rhombohedral BaCl2F2Pb [#166], on the lattice of BaCaF2Cl2
functional: PBE
mean nearest-neighbour (NN) spacing: 2.769 Å
average Pb-site bond length (6 nearest neighbors): 2.568 Å

cubic Cl8MnNa6 [#225]
functional: r2SCAN
atomic volume: 22.8 A^3/atom
observed: volume 23.59 Å³/atom (diffraction)

tetragonal Hf2O8SiSn [#119], -3% biaxial strain in the (001) plane
functional: LDA
computed Eg (direct): 3.526 eV

cubic CdCl2 [#225]
functional: LDA
computed VBM–CBM gap: 1.57 eV
observed: CdCl2 (phase not stated): band gap 6.7 eV (35 K, approximate, onset of interband transition above exciton peak, reflectance)

rhombohedral CP2W3 [#155]
functional: r2SCAN
remark: without LO-TO splitting
highest-frequency Γ mode without LO–TO splitting: 498 cm-1

orthorhombic AsNb4P5Ta2 [#44]
functional: PBEsol
atomic volume: 15.8 A^3/atom

tetragonal O12SeTe3 [#83], at 5 GPa
functional: MACE-MPA-0 (machine-learned potential)
atomic volume: 12.5 A^3/atom

tetragonal SrTiO3 [I4/mcm], -1.5% biaxial strain in the (001) plane
functional: PET-OMat-S (machine-learned potential)
remark: without LO-TO splitting
highest-frequency Γ mode without LO–TO splitting: 807 cm-1
observed: unstrained SrTiO3 (cubic perovskite, Pm-3m): highest zone-centre phonon 546.1 cm⁻¹ (single crystal, 300 K, FTIR reflectivity)